Computed values

C16H16Au2Cl4CuN10 in C2/m, no. 12; HSE06; calculated electronic band gap: 4.00 eV
Sr2MoO4 in Immm; HSE06; calculated electronic band gap: 0.00 eV; vs measured: Sr2MoO4 (I4/mmm): band gap = 0 eV (a metal, no gap)
AuInSn in F-43m; HSE06; calculated electronic band gap: 0.00 eV
Sr2FeNbO6 in I4/m; HSE06; calculated electronic band gap: 3.55 eV; vs measured: Sr2FeNbO6 (cubic double perovskite, Fm-3m): band gap = 2.06 eV
GaSiTe in R-3m, no. 166; r²SCAN+rVV10; calculated electronic band gap: 0.78 eV
TiSn(PO4)2 in P2_1/m, no. 11; HSE06; calculated electronic band gap: 3.02 eV
LaCuSe2 in P21/c; HSE06; calculated electronic band gap: 0.69 eV
cerium yttrium nitride CeY3N4 in P2/c, no. 13; HSE06; calculated electronic band gap: 0.00 eV